Simulation summary

[PBEsol] B2AsSb (space group P-4m2): volume = 16 Å³ per atom
[PET-OMat-S (machine-learned potential)] Sc₂AsTe (space group P6₃/mmc, #194): volume = 23 Å³ per atom
[PET-OMAD-S (machine-learned potential)] PtRu₃ (space group Pm-3m, #221): volume = 14 Å³ per atom
[PET-MAD-S 1.6 (machine-learned potential)] Rb₂ClBr (space group P4/mmm, #123): volume = 39 Å³ per atom
[PBEsol] Pb4CdSTe4 (space group R-3m), +0.8% biaxial strain in the (0001) plane: volume = 31 Å³ per atom
[LDA] SrSbNO₂ (space group Ima2, #46): volume = 13 Å³ per atom
[r2SCAN+rVV10] MnF3 (space group Pm-3m): volume = 14 Å³ per atom; vs observed: MnF3 (C2/c): volume 12.55 Å³/atom (diffraction)
[PBEsol] Mg2PtO4 (space group Pbam): volume = 10 Å³ per atom